Computed values

crystal  symmetry  system  functional  remark  magnetic moment [μB/atom]  measured
Ti2VSSe5  P3m1  +1.5% shear strain between [11-20] and [1-100]  r2SCAN+D3(BJ)  -  0.12  -
L12 Fe3Ge  -  -2% uniaxial strain along [001]  DFT (r2SCAN)  -  1.96  unstrained Fe3Ge (cubic, Pm-3m): saturation moment per atom = 1.65 μB
V2MoO6  P-31m  on the lattice of Ta2MoO6  HSE03  -  0.44  -
VBAsO  P4/nmm  -  hybrid DFT (HSE06)  -  0.66  -
Sr2MnGa2O6  R-3m  at 5 GPa  TASK  -  0.27  -
Ba2PtNiSb2  P-6m2  -  DFT (PBEsol)  -  0.04  -
PrTeCl  P4/nmm  -  TASK  -  0.67  -
Ni5Si  Cmmm  spins alternating (100) planes  TASK  -  0.00  -
MoAgCl6  R-3  -1% uniaxial strain along [1-100]  HISS  -  0.12  -
TaFe4Cd  F-43m  -  AM05  -  1.08  -
Mn7Cr  I4/mmm  -  r2SCAN+rVV10  doubtful  2.89  -
L12 CoPt3  -  -  AM05  -  0.71  saturation moment per atom = 0.61 μB
CoCu3In2  Cm  -  DFT (PBEsol)  -  0.17  -
FeMnS3  P21/m  -  mBEEF  -  0.76  -
HfMnCoPt  Pmmm  +1% biaxial strain in the (001) plane, other dimensions held  r2SCAN-L  -  0.97  -
CrPd3  I4/mmm  -  LAK  -  0.86  -
Rh6NiCu  C2/m  -  DFT (PBEsol)  -  0.14  -
SmSF  P4/nmm  -  DFT (r2SCAN)  -  1.67  -
MnB2GeO6  R-3  spins ferromagnetic  r2SCAN+rVV10  -  0.50  -
VHfTaO6  P42nm  -  DFT (r2SCAN)  -  0.22  -
Co9ZnGa2  P4/mmm  -4.5% biaxial strain in the (001) plane  PBEsol+SOC  -  1.00  -
CuV3O8  C2/m  +1% biaxial strain in the (010) plane, other dimensions held  DFT (PBEsol)  doubtful: the result may have an error that comes from the set-up or the analysis  0.00  -
V2Se3  R-3  -  MS-PBEl  -  0.76  -
Sr2FeIr4Ge3  P-4m2  +1.5% uniaxial strain along [110]  MGGAC  -  0.36  -
CrCu3  Pm-3m  -  r2SCAN+SOC  not the ground state  1.09  -
MnPdO4  P21/c  -  DFT (PBEsol)  -  0.00  -
CoCr2Se4  C2/m  +3% biaxial strain in the (001) plane, other dimensions held  hybrid DFT (HSE06)  -  1.00  -
CaMn2P2  P-3m1  -  N12  -  0.55  -
FePd9Zn2  P4/mmm  -  DFT (PBEsol)  -  0.33  -
NiSbO4  I41md  on the lattice of NiPO4  DFT (PBEsol)  -  0.15  -
ordered Ba0.5Sr0.5RuO3  Imm2  -  DFT (r2SCAN)  -  0.40  -
CrFe3  R-3m  -  DFT (r2SCAN)  doubtful  1.50  -